Compound; Space group; System; Theory; Remark; Result; measured
KMgBN2; I-4m2; -; PET-OMAD-S (machine-learned potential); -; formation energy -0.41 eV/atom; -
MgCd2BeSe4; Pm; -; PBEsol; -; "hole mass (harmonic mean over directions) 0.339 m_e; shear modulus (Hill average) 18.75 GPa; Young's modulus (Hill average) 50.40 GPa; Poisson's ratio (Hill average) 0.344; longitudinal speed of sound in a polycrystal 4.029 km/s"; -
cubic GaZr₆Si; Pm-3; -; PET-OMat-S (machine-learned potential); -; bulk modulus 98 GPa; -
rhombohedral CdCaSe₂; R-3m; keeping the CaMgSe₂ lattice; WC; -; calculated band gap 1.63 eV; -
monoclinic TaAsO; P2₁/c; -; PBEsol; without LO-TO splitting; highest zone-center phonon 633 cm-1; -
Ca2SiGeO6; Fm-3m; -; r²SCAN; doubtful: the cell and its end members may not have kept one structure; energy of mixing from CaSiO3 and CaGeO3 in the Pm-3m structure 1.172 meV/atom; -
trigonal Al₄SrBaO₈; P-31m; -; MACE-MPA-0 (machine-learned potential); -; volume 14.1 Å³/atom; -
double perovskite Sr2AlTaO6; Fm-3m; -; PBEsol; -; "shear modulus (Hill average) 114.7 GPa; Young's modulus (Hill average) 284.9 GPa; elastic constant C11 322.7 GPa; elastic constant C12 114.1 GPa; elastic constant C44 122.2 GPa"; -
gold; -; -; PET-OMAD-S (machine-learned potential); -; volume 16.9 Å³/atom; volume 16.88 Å³/atom (293 K, diffraction)
Cs2H2S; C2/c; -; PBEsol; -; calculated smallest direct gap 2.959 eV; -
orthorhombic CdNa₂Br₄; Cmmm; -; r²SCAN; without LO-TO splitting; highest zone-center phonon 191 cm-1; -
rhombohedral TaLaSr₂O₆; R-3; keeping the Ca₂LaTaO₆ lattice; HSE06; -; calculated band gap 5.46 eV; -